Task: estimate the r2SCAN+rVV10 result for rubidium copper manganese telluride (RbCuMnTe₂) (I4̄m2, no. 119) (300 K).
Answer: lattice thermal conductivity 1.1 W/(m K), isotopically pure lattice thermal conductivity 1.2 W/(m K), lattice thermal conductivity in 100 nm grains 0.89 W/(m K), lattice thermal diffusivity 0.80 mm²/s, isochoric heat capacity 1.44 MJ/(m³ K) and heat capacity weighted anharmonic linewidth percent of frequency 4.4

Task: estimate the r2SCAN meta-GGA result for tantalum arsenide (TaAs) (I4₁md, no. 109) (300 K) (remark: metallic, and in good metals electrons carry most of the heat; the lattice part leaves out scattering by electrons, so may be too high).
Answer: lattice thermal conductivity (a) 37 W/(m K), lattice thermal conductivity (b) 37 W/(m K) and lattice thermal conductivity (c) 24 W/(m K)

Q: What does r2SCAN+U give for GaAlVF6 (P312) (at 300 K)?
A: The lattice thermal conductivity (a) is 1.9 W/(m K), the lattice thermal conductivity (b) is 1.9 W/(m K) and the lattice thermal conductivity (c) is 0.60 W/(m K).

Q: What does r2SCAN meta-GGA give for NiAs-type BaO (P63/mmc) (at 300 K)?
A: The lattice thermal conductivity (a) is 4.2 W/(m K), the lattice thermal conductivity (b) is 4.2 W/(m K) and the lattice thermal conductivity (c) is 5.0 W/(m K).
When BaO (Fm-3m) is measured, the thermal conductivity is 3 W/(m K) (300 K, experimental value quoted from Landolt-Börnstein).

Task: estimate the r2SCAN+U result for zinc iron fluoride (ZnFeF₄) (Cmmm, no. 65) (300 K).
Answer: lattice thermal conductivity (a) 6.2 W/(m K), lattice thermal conductivity (b) 6.1 W/(m K) and lattice thermal conductivity (c) 8.7 W/(m K)

Q: What does r2SCAN meta-GGA give for CaTi2O5 (Pbam) (at 300 K)?
A: The lattice thermal conductivity is 3.4 W/(m K), the isotopically pure lattice thermal conductivity is 3.4 W/(m K), the lattice thermal conductivity in 100 nm grains is 2.9 W/(m K), the lattice thermal diffusivity is 1.3 mm²/s, the isochoric heat capacity is 2.64 MJ/(m³ K) and the heat capacity weighted anharmonic linewidth percent of frequency is 3.4.

Q: What does r2SCAN meta-GGA give for silver copper oxide (Ag₂Cu₂O₃) (I4₁/amd, no. 141) (300 K)?
A: The lattice thermal conductivity is 5.5 W/(m K), the isotopically pure lattice thermal conductivity is 5.5 W/(m K), the lattice thermal conductivity in 100 nm grains is 4.5 W/(m K), the lattice thermal diffusivity is 2.1 mm²/s, the isochoric heat capacity is 2.60 MJ/(m³ K) and the heat capacity weighted anharmonic linewidth percent of frequency is 2.2.

Q: What does r2SCAN+rVV10 give for DySBr (Pmmn, no. 59) (600 K)?
A: The lattice thermal conductivity is 1.5 W/(m K), the isotopically pure lattice thermal conductivity is 1.5 W/(m K), the lattice thermal conductivity in 100 nm grains is 1.2 W/(m K), the lattice thermal diffusivity is 1.0 mm²/s, the isochoric heat capacity is 1.41 MJ/(m³ K) and the heat capacity weighted anharmonic linewidth percent of frequency is 4.3.

Task: estimate the r2SCAN+U result for Mn₆SbO₁₂ (R3̄, no. 148) (300 K) (remark: metallic, and in good metals electrons carry most of the heat; the lattice part leaves out scattering by electrons, so may be too high).
Answer: lattice thermal conductivity (a) 3.2 W/(m K), lattice thermal conductivity (b) 3.2 W/(m K) and lattice thermal conductivity (c) 2.5 W/(m K)

Task: estimate the r2SCAN meta-GGA result for AgGeF₆ (P1̄, no. 2) (300 K).
Answer: lattice thermal conductivity (a) 3.3 W/(m K), lattice thermal conductivity (b) 2.7 W/(m K) and lattice thermal conductivity (c) 4.1 W/(m K)

Task: estimate the r2SCAN+rVV10 result for LaAlTe2 (Pm) (at 600 K).
Answer: lattice thermal conductivity (a) 2.4 W/(m K), lattice thermal conductivity (b) 2.5 W/(m K) and lattice thermal conductivity (c) 2.2 W/(m K)

Task: estimate the r2SCAN meta-GGA result for Al₂(Se₂O₅)(SeO₃)₂ (Pc, no. 7) (600 K).
Answer: lattice thermal conductivity (a) 2.1 W/(m K), lattice thermal conductivity (b) 1.8 W/(m K) and lattice thermal conductivity (c) 2.2 W/(m K)